Zn2Pt3 (No. 164) | DFT-r2SCAN | mean atomic volume: 15.5 A^3/atom
AuKO (No. 139) | r2SCAN+rVV10 | bulk modulus: 38 GPa
AlFe2 (10-11) (No. 164) | DFT-r2SCAN | surface energy: 2.19 J m⁻²
W5Se2 (I4/mmm) | r2SCAN+rVV10 | volumetric mass density: 14.72 g/cm^3 | decomposition energy (negative if stable): 319 meV per atom | cohesive energy (E_coh): 6.71 eV/atom | N(E_F): 0.41 per eV per atom
Mn3Fe2Ge3 (P63/mcm), double counting: fixed, kelvin: 600 | r2SCAN+DMFT at 600 K with a fixed double counting, paramagnetic | paramagnetic DMFT band gap: 0.0 eV | maximum persistent local moment μ_loc (one Cartesian component, paramagnetic DMFT): 2.96 μ_B | max. local √⟨m_z²⟩ (DMFT): 3.27 μ_B
TiZr5N6 (011) (No. 63) | DFT-r2SCAN | surface energy: 2.00 J m⁻²
AlPd2Ca2 (No. 15), H interstitial | DFT-r2SCAN | interstitial hydrogen binding energy: 0.20 eV | volume occupied by a single inserted H atom: 5.7 Å³ | change in the cell's net magnetic moment due to a single hydrogen interstitial: 0.00 μ_B
Rb2MoF8 (Pnma) | r2SCAN+rVV10 | mean atomic volume: 15.0 A^3/atom
Hg (No. 221) | DFT-r2SCAN | mean atomic volume: 27.2 A^3/atom [experiment: Hg (P21/c): volume 45.13 Å³/atom (diffraction)]
Ni3Hf3Sb4 (No. 220) | HSE06+D3 | mean atomic volume: 17.5 A^3/atom
Nb7P4 (No. 12) | DFT-r2SCAN | net magnetization: 0.00 μB/atom
BaCd2O3 (Pmmn) | DD-r2SCANH with spin-orbit coupling | DD-r2SCANH minimum direct gap minus fundamental gap: 0.73 eV
Al4GaSb5 (No. 44) | DFT-HSE06 | computed bandgap: 1.60 eV [experiment: Al0.8Ga0.2Sb (alloy, F-43m): band gap 1.49 eV (300 K, cast ingot, p-type 8.6e17 to 2.8e18 cm-3, optical)]
ThNi2Si2 (P4/nmm) | DFT-r2SCAN | formation energy per atom: -0.87 eV/atom
PtRu2Pu5 (No. 140) | DFT-r2SCAN | formation energy per atom: -0.46 eV/atom
NbAgCs2Se4 (001) (No. 70) | r2SCAN+rVV10 | surface energy: 0.18 J m⁻²
ZnLuCsSe3 (010) (No. 63) | r2SCAN+rVV10 | surface energy: 0.35 J m⁻²
Ti4HfB5 (No. 87) | DFT-r2SCAN | volumetric mass density: 5.81 g/cm^3 | cohesive energy (E_coh): 5.97 eV/atom | N(E_F): 0.552 per eV per atom
Ag32TaSc31 (No. 229) | DFT-PBEsol | volumetric mass density: 6.77 g/cm^3 | decomposition energy (negative if stable): 29 meV per atom | N(E_F): 0.74 per eV per atom
TiIrO4 (Cmmm), (010) surface | DFT-r2SCAN | electron work function: 5.98 eV
Sr16Al24O48Se3I (F-43m) | DFT-r2SCAN | net magnetization: 0.00 μB/atom
Sn3SrSe4 (No. 166) | r2SCAN+rVV10 | computed smallest direct band-gap energy E_g,dir: 0.28 eV
NaCo4O8 (R-3m), (0001) surface | DFT-r2SCAN (remark: may be polar) | surface energy: 0.47 J m⁻²
GaTa3C (No. 63) | DFT-PBEsol | mean atomic volume: 14.4 A^3/atom